{"formula": "BCuO2", "sg": "No. 122", "xc": "r²SCAN", "formation energy [eV/atom]": -1.60}
{"formula": "BFeRu2", "sg": "No. 194", "xc": "r²SCAN", "density [g/cm³]": 9.56, "energy above competing phases [meV/atom]": 111, "cohesive energy [eV/atom]": 5.93, "states at Fermi level [per eV per atom]": 0.58}
{"formula": "Cu2MgSiTe4", "sg": "C2", "xc": "r²SCAN+rVV10", "calculated band gap [eV]": 0.00}
{"formula": "As3Cu2SrTa", "sg": "No. 17", "xc": "r²SCAN", "volume [Å³/atom]": 21.3}
{"formula": "H2NiPd5Tl2", "sg": "No. 123", "xc": "GGA-PBEsol", "shear modulus [GPa]": 56, "Young's modulus [GPa]": 151}
{"formula": "CGa8", "sg": "No. 5", "xc": "r²SCAN", "formation energy [eV/atom]": 0.03}
{"formula": "Ba2Bi (112) surface", "sg": "No. 139", "xc": "r²SCAN+rVV10", "surface energy [J/m2]": 0.51}
{"formula": "Ge2H4Mg3O9", "sg": "No. 157", "xc": "HSE06+D3", "formation energy [eV/atom]": -1.98}
{"formula": "FO4Sn2V", "sg": "No. 10", "xc": "r²SCAN+rVV10", "calculated least direct gap [eV]": 0.37}
{"formula": "Bi3Ni3Ti2", "sg": "No. 12", "xc": "r²SCAN+rVV10", "remark": "the magnetic order is undecided", "magnetic moment [μB/atom]": 0.02}
{"formula": "MgN2W", "sg": "No. 194", "xc": "HSE", "calculated band gap [eV]": 1.59}
{"formula": "In2IrO6", "sg": "P42/mnm", "xc": "HSE", "calculated band gap [eV]": 1.19}
{"formula": "PtTaTe3", "sg": "No. 12", "xc": "PET-MAD, harmonic, on a structure that the potential relaxed and DFT didn't", "lowest optical phonon at Γ (negative if imaginary) by a learned potential [cm⁻¹]": 6, "highest phonon at Γ without the LO shift by a learned potential [cm⁻¹]": 205, "lowest phonon among the waves that double the cell (negative if imaginary) by a learned potential [cm⁻¹]": 2, "most imaginary phonon (negative, or 0 if there is none) by a learned potential [cm⁻¹]": 0, "top of the phonon spectrum by a learned potential [cm⁻¹]": 205, "mean phonon frequency by a learned potential [cm⁻¹]": 111}
{"formula": "Fe13Mn3", "sg": "No. 38", "xc": "r²SCAN", "magnetic moment [μB/atom]": 2.29}
{"formula": "BaBi4Cd2Mg3", "sg": "No. 164", "xc": "r²SCAN+rVV10", "volume [Å³/atom]": 30.9}
{"formula": "FeRhO2(SO4)", "sg": "P-1", "xc": "r²SCAN+U+rVV10", "largest atomic moment [μB]": 3.83, "magnetisation [T]": 0.00, "lead of parallel spins over the best other order [meV per magnetic atom]": -5}
{"formula": "BaCoO4Pt", "sg": "No. 11", "xc": "r²SCAN+U", "magnetic moment [μB/atom]": 0.00}
{"formula": "Au3P3Ru", "sg": "No. 2", "xc": "r²SCAN+rVV10", "formation energy [eV/atom]": -0.25}
{"formula": "Ba3Sc2Ir2O12", "sg": "Pn-3m", "xc": "r²SCAN", "formation energy [eV/atom]": -2.39}
{"formula": "Sc2Zr", "sg": "No. 194", "xc": "r²SCAN", "formation energy [eV/atom]": 0.01}
{"formula": "NZnZr", "sg": "No. 51", "xc": "r²SCAN", "volume [Å³/atom]": 12.8}
{"formula": "U2TiC2", "sg": "Cmcm", "xc": "r²SCAN", "density [g/cm³]": 13.33, "energy above competing phases [meV/atom]": 119, "cohesive energy [eV/atom]": 6.59, "states at Fermi level [per eV per atom]": 0.85}
{"formula": "F6NiSr", "sg": "No. 148", "xc": "r²SCAN", "volume [Å³/atom]": 11.9, "experiment": "F6NiSr (R-3m): volume = 12.02 Å³/atom (diffraction)"}
{"formula": "S3SeSm4", "sg": "No. 12", "xc": "r²SCAN", "volume [Å³/atom]": 23.4}
{"formula": "MgMoN2", "sg": "No. 160", "xc": "r²SCAN", "magnetic moment [μB/atom]": 0.00}
{"formula": "Bi2O2Se", "sg": "No. 139", "xc": "r²SCAN", "magnetic moment [μB/atom]": 0.00}
{"formula": "O2ScSr", "sg": "No. 11", "xc": "r²SCAN", "formation energy [eV/atom]": -3.15}
{"formula": "Ir2Rh2Ru3V", "sg": "No. 69", "xc": "r²SCAN", "formation energy [eV/atom]": -0.17}
{"formula": "B2Cu3O6", "sg": "No. 189", "xc": "r²SCAN+U", "remark": "the magnetic order is undecided", "magnetic moment [μB/atom]": 0.09}
{"formula": "C2CaO6Sn", "sg": "No. 2", "xc": "r²SCAN", "formation energy [eV/atom]": -1.90}
{"formula": "CoLaSi2 (111) surface", "sg": "No. 63", "xc": "r²SCAN", "surface energy [J/m2]": 1.29}
{"formula": "Au2GeMoO6", "sg": "No. 20", "xc": "r²SCAN+rVV10", "formation energy [eV/atom]": -1.31}